Calculations on Si3AsN3 (P63mc, no. 186) with HSE06 yield a formation energy of -0.64 eV per atom.
Calculations on the PtGaAl(01-12) surface (R-3m, no. 166) with r2SCAN yield a surface energy of 1.13 J/m².
With r2SCAN, we obtain for the MgTaOsIr(110) surface (F-43m, no. 216) a surface energy of 2.78 J/m².
Calculations on Ti21Ge11 (Amm2, no. 38) with r2SCAN yield a density of 5.80 g/cm³, an energy above competing phases of 31 meV/atom, a cohesive energy of 5.07 eV/atom and a states at Fermi level of 0.69 per eV per atom.
Calculations on Y4O4TeF2 (I4/mmm, no. 139) with r2SCAN yield a calculated band gap of 1.46 eV.
With BEEF-vdW, we obtain for Ba3Ta6Si4O26 (P-62m, no. 189) a volume of 14.4 Å³ per atom. Measurements on Ba3Ta6Si4O26 (P-62m) find a volume of 13.91 Å³/atom (diffraction).
With r2SCAN+rVV10, we obtain for Gd20O23(O2)7 (C2/m) a formation energy of -3.31 eV per atom.
With r2SCAN, we obtain for LiCa6Cu22 (Fm-3m) a volume of 15.8 Å³ per atom.
With r2SCAN, we obtain for MnGe (manganese monogermanide) (Pnma, no. 62) a density of 7.40 g/cm³ and a cohesive energy of 3.52 eV/atom.
With r2SCAN, we obtain for the ZnAl2SiN4(120) surface (Pmn21, no. 31) a surface energy of 2.26 J/m².
Calculations on CdIn2GeN4 (I-42m) with HSE06 with spin-orbit coupling where it matters, at 300 K yield a density-of-states mass of the holes in HSE06 of 1.18 mₑ.
With HSEsol, we obtain for Ag8In8AsTe7S7At (P1, no. 1) a volume of 28.5 Å³ per atom.
With r2SCAN+rVV10, we obtain for the Al3SbP2(201) surface (P-4m2, no. 115) (remark: may be polar) a surface energy of 1.03 J/m².
Calculations on Ge7Si25 (P1, no. 1) with r2SCAN yield a volume of 20.7 Å³ per atom.
Calculations on Ti5Ta (P6/mmm, no. 191) with PBEsol yield a bulk modulus of 134 GPa.
Calculations on KRh4Ga2Bi2 (P4/mmm, no. 123) with r2SCAN yield a shear modulus of 31.2 GPa and a Young's modulus of 77.6 GPa.
Calculations on Ti2OsIr2Ge2 (I-42d, no. 122) with r2SCAN yield a shear modulus of 99 GPa and a Young's modulus of 259 GPa.
Calculations on K2Zr3N4Te (P4/nmm, no. 129) with r2SCAN yield a density of 4.46 g/cm³, an energy above competing phases of 179 meV/atom and a cohesive energy of 5.47 eV/atom.
Calculations on AgGeTeO6 (C2) with HSE06 yield a calculated band gap of 1.96 eV.
Calculations on Zn3WO6 (P-421m, no. 113) with r2SCAN+rVV10 yield a bulk modulus of 145 GPa.
Calculations on Cd2Nb2O7 (cadmium niobate) (I-42d, no. 122) with r2SCAN yield a formation energy of -2.35 eV per atom.
With the filling of voids (a learned potential's choice of filling), we obtain for TlIn3O3(OH)5F (Pmn21, no. 31) (element: H) a H atoms taken up per formula unit of 1.
With r2SCAN, we obtain for CaRhO3 (R-3, no. 148) (remark: the magnetic order is undecided) a net magnetic moment of 0.20 μB per atom.
Calculations on Cu7Pd24InS14 (Cm, no. 8) with r2SCAN yield a formation energy of -0.33 eV per atom.